Task: estimate the GGA-PBEsol result for PbSiGe2 (P3m1, No. 156).
Answer: D(E) averaged from about 0.2 eV below to about 0.2 eV above EF 0.190 states/eV per atom

Task: estimate the GGA-PBE result for GaTaCGe (P3m1, No. 156) (-1% (0001) biaxial strain).
Answer: D(E) averaged from about 0.2 eV below to about 0.2 eV above EF 0.411 states/eV per atom, ΔE vs. the undeformed cell 2.457 meV atom⁻¹ and half-trace of the in-plane stress tensor (compression negative) -2.119 GPa

Task: estimate the GGA-PBEsol result for Ti2SiGe (Pmmm, No. 47) (+1% (001) biaxial strain).
Answer: D(E) averaged from about 0.2 eV below to about 0.2 eV above EF 0.606 states/eV per atom

Q: What does rVV10 give for PbHgSe2 (P-6m2, No. 187)?
A: The D(E) averaged from about 0.2 eV below to about 0.2 eV above EF is 0.222 states/eV per atom.

Task: estimate the r²SCAN+rVV10 result for RuCo3Ni (R3m, No. 160).
Answer: D(E) averaged from about 0.2 eV below to about 0.2 eV above EF 0.996 states/eV per atom, spin polarisation near the Fermi level -30.44 % and largest local spin magnetic moment μ_spin 1.944 μ_B

Task: estimate the r²SCAN result for bcc metallic silver (remark: doubtful).
Answer: D(E) averaged from about 0.2 eV below to about 0.2 eV above EF 0.275 states/eV per atom

Q: What does AM05 give for MoAlN2 (P3m1, No. 156)?
A: The D(E) averaged from about 0.2 eV below to about 0.2 eV above EF is 0.734 states/eV per atom and the Fermi-surface average of vF is 2.387 10⁵ m/s.

Q: What does GGA-PBE give for Cu3FeSb2 (P4mm, No. 99)?
A: The D(E) averaged from about 0.2 eV below to about 0.2 eV above EF is 0.556 states/eV per atom, the spin polarisation near the Fermi level is -40.50 % and the largest local spin magnetic moment μ_spin is 2.618 μ_B.

Task: estimate the SCAN result for IrCo2Al (P4/mmm, No. 123).
Answer: D(E) averaged from about 0.2 eV below to about 0.2 eV above EF 0.773 states/eV per atom, Fermi-surface average of vF 3.323 10⁵ m/s, spin polarisation near the Fermi level -7.73 % and largest local spin magnetic moment μ_spin 1.316 μ_B

Q: What does PBE+D3 give for CaCd2S3 (Cmmm)?
A: The D(E) averaged from about 0.2 eV below to about 0.2 eV above EF is 0.159 states/eV per atom.

Q: What does GGA-PBE give for HfZrC2 (P4/mmm) (-4.5% uniaxial strain along [100], other dimensions held)?
A: The D(E) averaged from about 0.2 eV below to about 0.2 eV above EF is 0.134 states/eV per atom, the ΔE vs. the undeformed cell is 40.45 meV atom⁻¹ and the uniaxial stress σ (positive in tension) is -23.40 GPa.

Task: estimate the r²SCAN result for Sn2GeSi2 (Imm2, No. 44) (+2.4% uniaxial deformation along [100]).
Answer: D(E) averaged from about 0.2 eV below to about 0.2 eV above EF 0.036 states/eV per atom, ΔE vs. the undeformed cell 4.805 meV atom⁻¹ and uniaxial stress σ (positive in tension) 2.419 GPa

Q: What does GGA-PBEsol give for TaNb3As2P2 (Cm) (+2% biaxial strain in the (001) plane, other dimensions held) (remark: doubtful)?
A: The D(E) averaged from about 0.2 eV below to about 0.2 eV above EF is 0.173 states/eV per atom.

Q: What does GGA-PBEsol give for Pb3C2Ge (Imm2, No. 44)?
A: The D(E) averaged from about 0.2 eV below to about 0.2 eV above EF is 0.160 states/eV per atom.

Q: What does GGA-PBEsol give for osbornite (titanium(III) nitride)?
A: The D(E) averaged from about 0.2 eV below to about 0.2 eV above EF is 0.401 states/eV per atom and the Fermi-surface average of vF is 7.365 10⁵ m/s.

Q: What does DFT-LDA give for cubic zirconium(III) nitride?
A: The D(E) averaged from about 0.2 eV below to about 0.2 eV above EF is 0.314 states/eV per atom, the Fermi-surface average of vF is 10.72 10⁵ m/s, the Hill-averaged shear modulus GH is 170.7 GPa, the isotropic Young's modulus in the Voigt–Reuss–Hill (VRH) scheme is 427.6 GPa, the elastic modulus C11 is 629.1 GPa and the elastic modulus C12 is 117.4 GPa.
Measurements on it find a shear modulus of 153 GPa (rock salt, average shear modulus), a Young's modulus of 510 GPa (fcc), a C11 of 471 GPa (295 K, neutron scattering) and a C12 of 88 GPa (295 K, neutron scattering).

Q: What does DFT-LDA give for ZrMoRu2N2 (P4mm, No. 99) (pressure: 2 GPa)?
A: The D(E) averaged from about 0.2 eV below to about 0.2 eV above EF is 0.769 states/eV per atom.

Task: estimate the GGA-PBE result for Mg2Ag3Zn (R-3m) (on the lattice of Mg2Cu3Zn).
Answer: D(E) averaged from about 0.2 eV below to about 0.2 eV above EF 0.351 states/eV per atom

Q: What does rSCAN give for NbTi2Si2Ge (P2/m, No. 10) (+4.5% (001) biaxial strain)?
A: The D(E) averaged from about 0.2 eV below to about 0.2 eV above EF is 0.484 states/eV per atom.

Q: What does GGA-PBEsol give for Fe2Co5Ni3 (P3m1, No. 156)?
A: The D(E) averaged from about 0.2 eV below to about 0.2 eV above EF is 1.186 states/eV per atom, the spin polarisation near the Fermi level is -54.19 % and the largest local spin magnetic moment μ_spin is 2.127 μ_B.

Task: estimate the optB86b-vdW result for antifluorite dicopper telluride.
Answer: D(E) averaged from about 0.2 eV below to about 0.2 eV above EF 0.050 states/eV per atom

Q: What does PBE+rVV10L give for HfMoTiN3 (Imm2, No. 44) (using the HfZrTiN3 cell parameters)?
A: The D(E) averaged from about 0.2 eV below to about 0.2 eV above EF is 0.444 states/eV per atom.

Q: What does WC give for Sr2TiNbO6 (P4/mmm) (+1% biaxial strain in the (001) plane)?
A: The D(E) averaged from about 0.2 eV below to about 0.2 eV above EF is 0.194 states/eV per atom.

Q: What does r²SCAN+rVV10+SOC give for TaNbCo3Cu3 (P-6m2, No. 187)?
A: The D(E) averaged from about 0.2 eV below to about 0.2 eV above EF is 0.775 states/eV per atom.

Task: estimate the GGA-PBEsol result for Nb2AsP (Imm2, No. 44) (remark: doubtful).
Answer: D(E) averaged from about 0.2 eV below to about 0.2 eV above EF 0.172 states/eV per atom and Fermi-surface average of vF 3.127 10⁵ m/s

Task: estimate the LDA (VWN) result for Sc2Pd2Pb (P4/mbm, No. 127).
Answer: D(E) averaged from about 0.2 eV below to about 0.2 eV above EF 0.577 states/eV per atom

Task: estimate the DFT-LDA result for Ti3Mo3Al4 (Amm2, No. 38) (sheared by +1.12% between the [001] and [100] axes).
Answer: D(E) averaged from about 0.2 eV below to about 0.2 eV above EF 0.427 states/eV per atom, ΔE vs. the undeformed cell 0.775 meV atom⁻¹ and σ_shear 1.476 GPa

Task: estimate the WC result for NbWAl6 (P4/mmm, No. 123) (pressure: 4 GPa).
Answer: D(E) averaged from about 0.2 eV below to about 0.2 eV above EF 0.442 states/eV per atom

Q: What does GGA-PBEsol give for TaNb2P3 (I4/mmm)?
A: The D(E) averaged from about 0.2 eV below to about 0.2 eV above EF is 0.716 states/eV per atom.

Q: What does r²SCAN give for TaVSe5 (I4mm, No. 107)?
A: The D(E) averaged from about 0.2 eV below to about 0.2 eV above EF is 0.448 states/eV per atom, the spin polarisation near the Fermi level is 57.56 % and the largest local spin magnetic moment μ_spin is 1.078 μ_B.

Q: What does GGA-PBEsol give for Ga2MnGeTe5 (P3m1, No. 156)?
A: The D(E) averaged from about 0.2 eV below to about 0.2 eV above EF is 0.445 states/eV per atom, the spin polarisation near the Fermi level is 2.35 % and the largest local spin magnetic moment μ_spin is 3.863 μ_B.

Q: What does GGA-PBE give for IrNi2Si6 (Immm, No. 71)?
A: The D(E) averaged from about 0.2 eV below to about 0.2 eV above EF is 0.168 states/eV per atom.